Computed values

## InZnAs (F-43m), on the lattice of LiZnAs
DFT (PBEsol) results
density of states within about 0.2 eV of the Fermi level: 0.265 states/eV per atom
mean Fermi velocity: 11.22 10⁵ m/s

## Hf2TiC3 (No. 164), -0.75% (0001) biaxial strain
LDA (VWN) results
density of states within about 0.2 eV of the Fermi level: 0.151 states/eV per atom

## TiCu (No. 123)
DFT (PBE) results
remark: doubtful
density of states within about 0.2 eV of the Fermi level: 0.771 states/eV per atom
spin polarisation near the Fermi level: -6.06 %

## ZrTiN2 (No. 123), -2.4% (001) biaxial strain
DFT (PBEsol) results
density of states within about 0.2 eV of the Fermi level: 0.409 states/eV per atom
mean Fermi velocity: 7.218 10⁵ m/s

## Ni2OSI2 (No. 25)
optB88-vdW results
density of states within about 0.2 eV of the Fermi level: 0.576 states/eV per atom

## Ni3Bi4 (C2/m), +1% biaxial strain in the (001) plane
DFT (PBE) results
density of states within about 0.2 eV of the Fermi level: 0.509 states/eV per atom
energy relative to the unstrained cell: 1.283 meV/atom
mean in-plane stress, positive in tension: 0.948 GPa

## CuInTe2 (No. 160), +1.6% (0001) biaxial strain
DFT (PBEsol) results
density of states within about 0.2 eV of the Fermi level: 0.126 states/eV per atom
energy relative to the unstrained cell: 4.086 meV/atom
mean in-plane stress, positive in tension: 1.480 GPa
mean Fermi velocity: 3.881 10⁵ m/s

## VOCl (No. 59), -0.8% (001) biaxial strain
vdW-DF2 results
density of states within about 0.2 eV of the Fermi level: 0.668 states/eV per atom
spin polarisation near the Fermi level: 100 %
largest spin moment on one atom: 1.956 μB
energy relative to the unstrained cell: 1.165 meV/atom
mean in-plane stress, positive in tension: -1.427 GPa
experimental value: VOCl (Pmmn): ordered moment = 1.3 μB (for V, roughly, at 2 K, by neutron diffraction, on a powder)

## Co4Al3Fe (P4/mmm), +3% biaxial strain in the (100) plane, other dimensions held
rev-vdW-DF2 results
density of states within about 0.2 eV of the Fermi level: 0.398 states/eV per atom
spin polarisation near the Fermi level: 43.19 %
largest spin moment on one atom: 2.816 μB

## Au2In (P63/mmc)
PW91 results
density of states within about 0.2 eV of the Fermi level: 0.283 states/eV per atom

## hcp Pd (No. 194), biaxially strained by +2% in the (10-10) plane, cell otherwise fixed
DFT (PBE) results
density of states within about 0.2 eV of the Fermi level: 2.466 states/eV per atom
energy relative to the unstrained cell: 12.40 meV/atom
mean in-plane stress, positive in tension: 6.236 GPa

## NbNiSi (No. 216)
WC results
density of states within about 0.2 eV of the Fermi level: 0.891 states/eV per atom
mean Fermi velocity: 3.252 10⁵ m/s

## Nb2CoAlS2 (No. 6)
DFT (PBE) results
density of states within about 0.2 eV of the Fermi level: 0.386 states/eV per atom

## La2Pd3IrPb4 (No. 99)
DFT (PBE) results
density of states within about 0.2 eV of the Fermi level: 0.686 states/eV per atom

## TaNb2C3 (No. 155)
DFT (PBE) results
density of states within about 0.2 eV of the Fermi level: 0.805 states/eV per atom

## Ni4Hg3Sn3 (P2/m), +1.5% biaxial strain in the (001) plane
DFT-LDA results
density of states within about 0.2 eV of the Fermi level: 0.438 states/eV per atom
energy relative to the unstrained cell: 3.738 meV/atom
mean in-plane stress, positive in tension: 2.328 GPa

## HfIn3N4 (No. 221)
WC results
density of states within about 0.2 eV of the Fermi level: 0.259 states/eV per atom

## V2PAsS6 (Cm)
PBE+D3(BJ) results
density of states within about 0.2 eV of the Fermi level: 0.511 states/eV per atom
spin polarisation near the Fermi level: 99.85 %
largest spin moment on one atom: 1.807 μB

## LiAu2 (No. 164)
DFT (PBE) results
density of states within about 0.2 eV of the Fermi level: 0.262 states/eV per atom
mean Fermi velocity: 11.73 10⁵ m/s

## TaZrCN (No. 156), under uniaxial strain of -1.2% in the [1-100] direction
DFT (PBEsol) results
density of states within about 0.2 eV of the Fermi level: 0.707 states/eV per atom
mean Fermi velocity: 3.009 10⁵ m/s
energy relative to the unstrained cell: 2.163 meV/atom
uniaxial stress, positive in tension: -4.926 GPa

## SiGe (P63/mmc)
MS2 results
density of states within about 0.2 eV of the Fermi level: 0.334 states/eV per atom
mean Fermi velocity: 11.94 10⁵ m/s

## InAl2 (No. 139), 12 GPa
DFT-LDA results
density of states within about 0.2 eV of the Fermi level: 0.384 states/eV per atom

## Cr2OTeCl2 (No. 25)
rev-vdW-DF2 results
density of states within about 0.2 eV of the Fermi level: 0.589 states/eV per atom
spin polarisation near the Fermi level: 90.70 %
largest spin moment on one atom: 3.557 μB

## LaCoMnSi2 (I-4m2)
LAK results
density of states within about 0.2 eV of the Fermi level: 0.538 states/eV per atom
spin polarisation near the Fermi level: 50.09 %
largest spin moment on one atom: 3.160 μB